Simulation summary

| Formula | Space group | Case | Theory | Remark | Result | observed |
|---|---|---|---|---|---|---|
| orthorhombic RbYOS | Pmm2 | Te on the S site, substitution level 1/8 | r2SCAN meta-GGA | doubtful: it includes the strain energy of another functional's geometry | substitution energy 1.2 eV | - |
| zincblende MgSe (110) surface | F-43m | slab thickness = 8.4 Å | PBE+D3(BJ)+SOC | - | calculated smallest direct gap 2.768 eV | bulk MgSe (zincblende, F-43m): band gap 4.0 eV |
| La3YO6 | P3m1 | neutral O vacancy (site 4 of 6), 30-atom cell, from the pure elements | SevenNet-0 (machine-learned potential) | - | defect formation energy 6.3 eV | - |
| cubic perovskite SrSnO3 | - | - | RPBE+D3 | - | bulk modulus 134 GPa | - |
| MoWSeTe3 | Pmm2 | - | DFT (PBE) | doubtful: it includes the strain energy of another functional's geometry | energy of mixing from Mo2SeTe3 and W2SeTe3 in the Pmm2 structure -2.859 meV/atom | - |
| tetragonal TiRu2Cu (110) surface | P4/mmm | slab thickness = 4.3 Å | DFT (PBE) | - | density of states within about 0.2 eV of the Fermi level 0.961 states/eV per atom | - |
| orthorhombic OsB2 | Pmmn | Mn on the Os site, substitution level 1/8 | r2SCAN meta-GGA | doubtful: it includes the strain energy of another functional's geometry | substitution energy -0.3 eV | - |
| cubic Ba2YNbO6 (110) surface | Fm-3m | slab thickness = 9.0 Å | DFT (PBEsol) | - | electron affinity 3.1 eV | - |
| trigonal TaWS2Se2 | P3m1 | neutral interstitial S, 24-site supercell, all Δμ = 0 relative to the elemental phases | r2SCAN meta-GGA | doubtful: it includes the strain energy of another functional's geometry | defect formation energy 1.9 eV | - |
| antifluorite K2PtCl6 (111) surface | - | slab thickness = 17.3 Å | HSE06@PBE | - | ionization potential 7.8 eV | - |
| stishovite (SiO2) | - | (100) slab, slab thickness = 8.5 Å | optB88-vdW | - | calculated smallest direct gap 4.375 eV | bulk SiO2 (P42/mnm): optical gap 8.75 eV (single crystal, 290 K, optical absorption threshold) |
| hexagonal WO3 | P6/mmm | (11-20) surface, 12.4 Å film | HSE06 hybrid DFT | - | ionization potential 8.1 eV | - |